When BaTaS3 in P63/mmc is calculated with PET-OMAD-S (machine-learned potential), the elastic stiffness constant C44 is 4.68 GPa and the Voigt-Reuss-Hill Poisson ratio ν_VRH is 0.364. When RuCo2PtSi8 in P4/mmm is calculated with MACE-MPA-0 (machine-learned potential), the elastic stiffness constant C44 is 59.66 GPa, the Voigt-Reuss-Hill Poisson ratio ν_VRH is 0.402, the longitudinal wave speed c_L in a polycrystal is 5.835 km s⁻¹, the isotropic aggregate V_S is 2.362 km s⁻¹ and the Debye temperature from elastic constants is 328.6 K. When ordered Ga0.5In0.5N in P4/mmm (lattice fixed to that of ScInN2) is calculated with PET-OMat-S (machine-learned potential), the elastic stiffness constant C44 is 135.1 GPa. When BiSbSe3 in R3m is calculated with PET-OMAD-S+D3(BJ) (machine-learned potential), the elastic stiffness constant C44 is 42.75 GPa. When indium metal in I4/mmm is calculated with GGA-PBEsol, the elastic stiffness constant C44 is 12.35 GPa. Experiment gives it a C44 of 6.55 GPa (single crystal, 293 K). When wurtzite GaSb in P63mc is calculated with GGA-PBE (remark: doubtful), the elastic stiffness constant C44 is 22.81 GPa, the Voigt-Reuss-Hill Poisson ratio ν_VRH is 0.254, the calculated Vickers hardness (empirical relation) is 4.001 GPa, the longitudinal wave speed c_L in a polycrystal is 3.893 km s⁻¹, the isotropic aggregate V_S is 2.235 km s⁻¹ and the Debye temperature from elastic constants is 237.9 K. In the lab, GaSb (F-43m) shows a Poisson's ratio of 0.248 (isotropic average of measured elastic constants), a Knoop hardness of 450 kgf/mm² (300 K), a longitudinal speed of sound of 4.3 km/s and a transverse speed of sound of 2.52 km/s. In the lab, GaSb (zincblende, F-43m) shows a Debye temperature of 270 K (80 K, calorimetric, specific heat). When CuCo5 in P-6m2 is calculated with MEAM (force field), the elastic stiffness constant C44 is 67.44 GPa, the Voigt-Reuss-Hill Poisson ratio ν_VRH is 0.320, the longitudinal wave speed c_L in a polycrystal is 5.834 km s⁻¹, the isotropic aggregate V_S is 3.005 km s⁻¹ and the Debye temperature from elastic constants is 447.5 K. We ran SevenNet-l3i5 (machine-learned potential) on lead chloroplatinate in R-3m (remark: doubtful: it relaxed to a cell whose proportions differ from the given one's by over 8%) and found that its elastic stiffness constant C44 is 5.72 GPa, its Voigt-Reuss-Hill Poisson ratio ν_VRH is 0.328, its longitudinal wave speed c_L in a polycrystal is 2.402 km s⁻¹, its isotropic aggregate V_S is 1.216 km s⁻¹ and its Debye temperature from elastic constants is 128.1 K. When B2 MgLi in Pm-3m is calculated with GGA-PBE, the elastic stiffness constant C44 is 28.66 GPa, the Voigt-Reuss-Hill Poisson ratio ν_VRH is 0.233, the longitudinal wave speed c_L in a polycrystal is 6.132 km s⁻¹, the isotropic aggregate V_S is 3.619 km s⁻¹ and the Debye temperature from elastic constants is 438.7 K. When AlLaCaO4 in I4mm is calculated with SevenNet-l3i5 (machine-learned potential), the elastic stiffness constant C44 is 89.17 GPa, the Voigt-Reuss-Hill Poisson ratio ν_VRH is 0.293, the longitudinal wave speed c_L in a polycrystal is 6.980 km s⁻¹, the isotropic aggregate V_S is 3.776 km s⁻¹ and the Debye temperature from elastic constants is 543.1 K. We ran GGA-PBE on Pd in Fm-3m and found that its elastic stiffness constant C44 is 65.48 GPa. As measured, it has a C44 of 72 GPa (single crystal). When TaWCr2N2 in P4mm is calculated with PET-OMat-S (machine-learned potential), the elastic stiffness constant C44 is 110.4 GPa, the Voigt-Reuss-Hill Poisson ratio ν_VRH is 0.293, the longitudinal wave speed c_L in a polycrystal is 6.331 km s⁻¹, the isotropic aggregate V_S is 3.428 km s⁻¹ and the Debye temperature from elastic constants is 512.0 K.